Cs2SBr3I3 in R3m, rhombohedral by DFT-PBEsol => calculated direct band gap 1.073 eV
GaScN2 in R-3m, rhombohedral by GW (G₀W₀@PBE) => calculated direct band gap 4.061 eV
AlNaK2As2 in Ibam, orthorhombic by DFT-r2SCAN => calculated direct band gap 1.894 eV
Na2ClBr in R-3m, rhombohedral by HSE06@PBE => calculated direct band gap 5.689 eV
rutile stannic oxide in P42/mnm, tetragonal by AM05 => calculated direct band gap 0.922 eV [expt.: band gap 3.7 eV (n-type)]
magnesia (MgO), -2.4% biaxial strain in the (001) plane by DFT-PBE => calculated direct band gap 4.731 eV [expt.: unstrained MgO (Fm-3m): band gap 7.8 eV]
Ga2AlAs3 in P3m1 by B3LYP => calculated direct band gap 1.895 eV
zinc sulphide (ZnS) in P63mc, hexagonal, started as P63mc (form 1) by HSE06@PBE => calculated direct band gap 3.411 eV [expt.: ZnS (sphalerite, F-43m): band gap 3.6 eV]
Al2ScYN4 in Cm, monoclinic by DFT-PBEsol => calculated direct band gap 1.652 eV
titanium orthosilicate (TiSiO4) in C2, monoclinic by PBEsol+U => calculated direct band gap 4.139 eV
Hf3GeO8 in P-4m2, at 12 GPa by HSE03 => calculated direct band gap 2.458 eV
strontium hydride bromide (SrHBr) in P4/nmm, tetragonal, on the lattice of SrHI by GW (G₀W₀@PBE) => calculated direct band gap 5.753 eV
AlSb in F-43m, +0.8% biaxial strain in the (001) plane by PBE0@PBE => calculated direct band gap 2.751 eV [expt.: unstrained AlSb (F-43m): smallest direct gap 2.3 eV]
SiGe7 in P-43m, cubic, -1% biaxial strain in the (110) plane by DFT-HSE06 => calculated direct band gap 0.971 eV
LiCaP in P-62m, +1% biaxial strain in the (0001) plane by GW (G₀W₀@PBE) => calculated direct band gap 2.540 eV
spinel zinc indate, +2% uniaxial strain along [110], other dimensions held by DFT (LDA) => calculated direct band gap 1.080 eV